PBE run on cubic Na (No. 229) finished: average DOS within approximately ±0.2 eV of the Fermi level = 0.457 states/eV per atom, average Fermi velocity = 10.74 10⁵ m/s, directionally averaged bare plasma frequency = 6.050 eV, bulk resistivity × MFP, directional mean = 13.93 10⁻¹⁶ Ω m² [measured: plasma energy 5.71 eV (bcc, optical)]
PBEsol run on cubic BiIn2 (No. 225), at the lattice parameters of AuIn2 (remark: doubtful) finished: average DOS within approximately ±0.2 eV of the Fermi level = 0.549 states/eV per atom
r2SCAN run on Ga-I, under +5.4% shear between [010] and [001] finished: average DOS within approximately ±0.2 eV of the Fermi level = 0.176 states/eV per atom, average Fermi velocity = 8.386 10⁵ m/s, directionally averaged bare plasma frequency = 5.569 eV, bulk resistivity × MFP, directional mean = 20.22 10⁻¹⁶ Ω m², strain energy per atom = 8.468 meV atom⁻¹, σ_shear = 2.618 GPa
PBEsol run on Ti2AlN MAX phase, (0001) in-plane biaxial strain of +2.4%, no out-of-plane cell relaxation finished: average DOS within approximately ±0.2 eV of the Fermi level = 0.495 states/eV per atom, strain energy per atom = 17.23 meV atom⁻¹, mean in-plane stress σ_∥ (positive = tensile) = 8.639 GPa
PBEsol run on hexagonal TiP2 (No. 191) finished: average DOS within approximately ±0.2 eV of the Fermi level = 0.771 states/eV per atom, average Fermi velocity = 5.104 10⁵ m/s
rSCAN run on hcp Mg finished: average DOS within approximately ±0.2 eV of the Fermi level = 0.363 states/eV per atom, average Fermi velocity = 9.407 10⁵ m/s
PBEsol run on tetragonal Zr2Ni (No. 140), +2.4% axial strain in the [100] direction finished: average DOS within approximately ±0.2 eV of the Fermi level = 1.035 states/eV per atom, directionally averaged bare plasma frequency = 3.235 eV, bulk resistivity × MFP, directional mean = 13.21 10⁻¹⁶ Ω m², strain energy per atom = 2.556 meV atom⁻¹, uniaxial stress σ (positive in tension) = 1.864 GPa
LDA run on Lu (P63/mmc) finished: average DOS within approximately ±0.2 eV of the Fermi level = 1.577 states/eV per atom, average Fermi velocity = 3.297 10⁵ m/s
PBE run on face-centered cubic Ir finished: average DOS within approximately ±0.2 eV of the Fermi level = 0.973 states/eV per atom, average Fermi velocity = 7.541 10⁵ m/s
r2SCAN run on hexagonal ReB2 (No. 194), under 8 GPa pressure finished: average DOS within approximately ±0.2 eV of the Fermi level = 0.194 states/eV per atom
LDA run on Ti2AlC MAX phase (P63/mmc), -1.5% biaxial strain in the (0001) plane finished: average DOS within approximately ±0.2 eV of the Fermi level = 0.357 states/eV per atom
LDA run on hexagonal Ir2CS (No. 194) finished: average DOS within approximately ±0.2 eV of the Fermi level = 0.528 states/eV per atom
PBE run on AgSb (P3m1) (remark: doubtful) finished: average DOS within approximately ±0.2 eV of the Fermi level = 0.414 states/eV per atom, average Fermi velocity = 8.800 10⁵ m/s
PBE run on alpha-Sn, ε_biax = -3% in the (001) plane finished: average DOS within approximately ±0.2 eV of the Fermi level = 0.062 states/eV per atom
optB86b-vdW run on Li (Fm-3m) finished: average DOS within approximately ±0.2 eV of the Fermi level = 0.499 states/eV per atom, average Fermi velocity = 7.986 10⁵ m/s, directionally averaged bare plasma frequency = 6.603 eV, bulk resistivity × MFP, directional mean = 9.525 10⁻¹⁶ Ω m² [measured: Li (Im-3m): plasma energy 6.4 eV (Drude fit to optical data)]
PBEsol run on TaMo3 (P4/mmm) (remark: doubtful) finished: average DOS within approximately ±0.2 eV of the Fermi level = 0.512 states/eV per atom, average Fermi velocity = 6.815 10⁵ m/s
PW91 run on Mo (Im-3m), +1.6% biaxial strain in the (001) plane, other dimensions held finished: average DOS within approximately ±0.2 eV of the Fermi level = 0.660 states/eV per atom, average Fermi velocity = 7.475 10⁵ m/s, directionally averaged bare plasma frequency = 8.252 eV, in-plane Drude plasma frequency = 8.234 eV, c-axis Drude plasma frequency = 8.289 eV, bulk resistivity × MFP, directional mean = 6.294 10⁻¹⁶ Ω m² [measured: Mo (Im-3m): product of resistivity and mean free path 7.7 10⁻¹⁶ Ω m² (film, 295 K, by Fuchs' model, Fuchs-Sondheimer fit of resistivity against thickness); unstrained Mo (Im-3m): plasma energy 7.2 eV (295 K, Drude fit), plasma energy 7.5 eV]
LDA run on TaGaN2 (P3m1), on the lattice of TaAlN2 finished: average DOS within approximately ±0.2 eV of the Fermi level = 0.418 states/eV per atom, average Fermi velocity = 3.932 10⁵ m/s
MS2 run on AgCd (Pm-3m), -2.4% uniaxial strain along [111] finished: average DOS within approximately ±0.2 eV of the Fermi level = 0.248 states/eV per atom, average Fermi velocity = 15.29 10⁵ m/s
r2SCAN run on tetragonal BaZn2Si2 (No. 139), at the lattice parameters of BaMg2Si2 finished: average DOS within approximately ±0.2 eV of the Fermi level = 0.185 states/eV per atom
PBEsol run on tetragonal RuCuAl2 (No. 123) finished: average DOS within approximately ±0.2 eV of the Fermi level = 0.298 states/eV per atom, average Fermi velocity = 6.629 10⁵ m/s, G_H = 90.89 GPa, Hill-averaged Young's modulus = 231.6 GPa, second-order elastic constant C11 = 267.0 GPa, second-order elastic constant C12 = 126.1 GPa
PBEsol run on cubic Ti3NbN4 (No. 221) finished: average DOS within approximately ±0.2 eV of the Fermi level = 0.421 states/eV per atom, G_H = 204.9 GPa, Hill-averaged Young's modulus = 503.6 GPa, second-order elastic constant C11 = 715.6 GPa, second-order elastic constant C12 = 107.3 GPa, second-order elastic constant C44 = 156.5 GPa
PBE run on tetragonal MoCoNiCu (No. 119) finished: average DOS within approximately ±0.2 eV of the Fermi level = 0.776 states/eV per atom, average Fermi velocity = 2.850 10⁵ m/s
r2SCAN run on AlB2-type NbB2 finished: average DOS within approximately ±0.2 eV of the Fermi level = 0.327 states/eV per atom, average Fermi velocity = 8.561 10⁵ m/s, directionally averaged bare plasma frequency = 8.629 eV, in-plane Drude plasma frequency = 8.495 eV, c-axis Drude plasma frequency = 8.890 eV, bulk resistivity × MFP, directional mean = 6.031 10⁻¹⁶ Ω m²